Calculated properties

We ran GGA-PBEsol on Sr2AuSi in No. 38 (remark: without LO-TO splitting) and found that its highest optical phonon frequency at Γ is 281 cm-1.

When Ga2Al2BP5 in R3m (on the lattice of Ga2Al2BAs5) is calculated with GGA-PBEsol (remark: without LO-TO splitting), the highest optical phonon frequency at Γ is 658 cm-1.

When Hf2NiSn3 in R-3m (on the lattice of Hf2NiAl3) is calculated with HSE06 hybrid DFT (remark: without LO-TO splitting), the highest optical phonon frequency at Γ is 394 cm-1.

We ran HSE06 hybrid DFT on In4AlPAs4 in No. 160 ([11-20] axis strained uniaxially by -3%) (remark: without LO-TO splitting) and found that its highest optical phonon frequency at Γ is 368 cm-1.

We ran PBEsol+D4 on ceria (ceric oxide) (remark: without LO-TO splitting) and found that its highest optical phonon frequency at Γ is 441 cm-1. Measurements on it find a highest zone-centre phonon of 462 cm⁻¹ (cubic fluorite, powder, Raman spectroscopy).

We ran PET-OMAD-S (machine-learned potential) on BaWAs3 in No. 12 (pressurized to 4.5 GPa) (remark: without LO-TO splitting) and found that its highest optical phonon frequency at Γ is 301 cm-1.

When Cs2AuCdI in P4/nmm (at 2 GPa) is calculated with HSE06 hybrid DFT (remark: without LO-TO splitting), the highest optical phonon frequency at Γ is 113 cm-1.

We ran r2SCAN meta-GGA on Ga5PAsSb3 in No. 160 (ε_biax = +0.8% in the (10-10) plane) (remark: without LO-TO splitting) and found that its highest optical phonon frequency at Γ is 339 cm-1.

We ran GGA-PBEsol on NiPd2Zn in No. 225 (remark: without LO-TO splitting) and found that its highest optical phonon frequency at Γ is 215 cm-1.

We ran r2SCAN meta-GGA on Cd3Al2Te6 in No. 146 (remark: without LO-TO splitting) and found that its highest optical phonon frequency at Γ is 305 cm-1.

When CsKPdSi2 in P-6m2 is calculated with GGA-PBEsol (remark: without LO-TO splitting), the highest optical phonon frequency at Γ is 646 cm-1.

When BaCaN4 in No. 5 (ε_biax = -2% in the (001) plane) is calculated with HSE06 hybrid DFT (remark: doubtful: the k-mesh, or the interpolation on it, may be too coarse; without LO-TO splitting), the highest optical phonon frequency at Γ is 1679 cm-1.